Calculated properties

Compound, Symmetry, System, Functional, Remark, Result, experiment
Ca₃CrN₃, Cmcm, "(0 0 1) facet, 10.0 Å slab", r²SCAN+rVV10, doubtful: it includes the strain energy of another functional's geometry, specific surface energy 0.99 J/m^2, -
Tl₅Te₂Br, I4/mcm, "S at the Br position, 1 of 4 replaced", r²SCAN+rVV10+SOC, doubtful: it includes the strain energy of another functional's geometry, substitutional energy 1.44 eV, -
ScCoFeGe2, I-4m2, "Ni substituting for Fe, 1 in 5", r²SCAN, -, substitutional energy -1.06 eV, -
PdNi₇, R3̄m, "Cu at the Ni position (site 3 of 4), Cu doping level: 14.3%", LDA, -, DOS within ~0.4 eV of EF 1.499 states/eV per atom; spin polarisation near the Fermi level -51.11 %; total magnetic moment per cell 3.595 μB; largest local magnetic moment (spin contribution) 0.660 μB, -
Ga₅As₄Sb, I4̄m2, "neutral As vacancy (site 1 of 2), 30 atoms/cell", r²SCAN, -, computed occupied-unoccupied gap 0.000 eV, -
NbMo₃Fe₈, P3m1, -, r²SCAN, -, DOS within ~0.4 eV of EF 0.753 states/eV per atom; spin polarisation near the Fermi level 7.84 %; largest local magnetic moment (spin contribution) 2.740 μB, -
α-silver aluminate, -, "Sb at the Al position, 1 of 16 replaced", WC, -, computed width of the largest electronic gap close to EF 1.008 eV; computed occupied-unoccupied gap 0.000 eV, "undoped AgAlO2 (3-layer polytype, R-3m): band gap 3.2 eV (powder, diffuse reflectance)"
PtCoNi2Ge4, Pm, -, PET-OMat-S (machine-learned potential), -, B0 137 GPa, -
CsRbLi₂Cd₂Te₄, C222, -, PBEsol+D3, -, hole effective mass (harmonic mean over directions) 0.353 m_0; Hill shear modulus 13.29 GPa; Young's modulus (Voigt–Reuss–Hill average) 33.46 GPa; highest zone-center phonon frequency of the computed cell 315.7 1/cm; Poisson's ratio (Voigt–Reuss–Hill average) 0.259; longitudinal wave speed cL in a polycrystal 2.816 km s⁻¹, -
GaAl₂B₂N₅, Imm2, "(0 1 0) facet, 14.3 Å slab", r²SCAN+SOC, -, electron affinity χ 1.83 eV, -
Rb₂NiBr₄Cl₂, I4/mmm, -, GGA-PBEsol, -, lowest zone-centre optic mode frequency (negative when imaginary) 27.87 1/cm, -
Cu₃Sn, P6₃/mmc, "(112̄0) facet, 13.7 Å slab", LDA, -, DOS within ~0.2 eV of EF 0.328 states/eV per atom, -